* Lu2BaO4 (space group No. 62): HSE06 hybrid DFT calculated minimum direct energy gap 4.69 eV, calculated electronic band gap E_g with SOC included 4.67 eV
* ZnTeO4 (space group No. 13): HSE06 hybrid DFT calculated minimum direct energy gap 3.03 eV, calculated electronic band gap E_g with SOC included 2.72 eV
* cadmium diarsenide (space group No. 98): HSE06+D3 calculated minimum direct energy gap 1.52 eV, calculated electronic band gap E_g with SOC included 0.93 eV, mass density 6.08 g/cm^3, ΔE vs. competing phases -7 meV/atom [measured: band gap 1.0 eV (approximate value, crystalline), density 5.8 g/cm³ (directly measured)]
* Zn2MgN2 (space group No. 164): GGA-PBEsol calculated minimum direct energy gap 0.31 eV
* Mg32TeSe25S6 (space group R3m): HSE06 hybrid DFT calculated minimum direct energy gap 2.58 eV
* Lu4Zr3O12 (space group P-1): HSE06 hybrid DFT calculated minimum direct energy gap 5.97 eV
* B-Ta2O5 (space group C2/c): HSE06 hybrid DFT calculated minimum direct energy gap 4.92 eV, calculated electronic band gap E_g with SOC included 4.68 eV [measured: Ta2O5 (Amm2): band gap 4.0 eV (powder, diffuse reflectance); Ta2O5 (phase not stated): band gap 4.2 eV (300 K)]
* ZrHf2LuN5 (space group No. 63): r2SCAN meta-GGA calculated minimum direct energy gap 0.84 eV
* Al2MgGeP4 (space group No. 7): HSE06 hybrid DFT calculated minimum direct energy gap 2.11 eV, calculated electronic band gap E_g with SOC included 1.87 eV
* Li4ZnGe2TeSe6 (space group Cc): HSE06 hybrid DFT calculated minimum direct energy gap 2.83 eV, calculated electronic band gap E_g with SOC included 2.48 eV
* NdLaO3 (space group No. 161): HSE06 hybrid DFT (remark: 4f levels left out) calculated minimum direct energy gap 5.58 eV, calculated electronic band gap E_g with SOC included 5.19 eV
* Li2Mg5Ga4Te12 (space group P1): HSE06 hybrid DFT calculated minimum direct energy gap 2.33 eV, calculated electronic band gap E_g with SOC included 2.08 eV
* Sr4Se3S (space group Pm-3m): HSE06 hybrid DFT calculated minimum direct energy gap 3.14 eV, calculated electronic band gap E_g with SOC included 3.02 eV
* tetragonal arsenic anhydride: HSE06 hybrid DFT calculated minimum direct energy gap 3.73 eV, calculated electronic band gap E_g with SOC included 3.73 eV, mass density 4.45 g/cm^3, ΔE vs. competing phases -130 meV/atom [measured: As2O5 (phase not stated): density 4.32 g/cm³ (amorphous powder)]
* BeCu2GeS4 (space group No. 82): HSE06 hybrid DFT calculated minimum direct energy gap 2.33 eV
* MgSr2TeO6 (space group No. 148): HSE06 hybrid DFT calculated minimum direct energy gap 4.64 eV, calculated electronic band gap E_g with SOC included 4.61 eV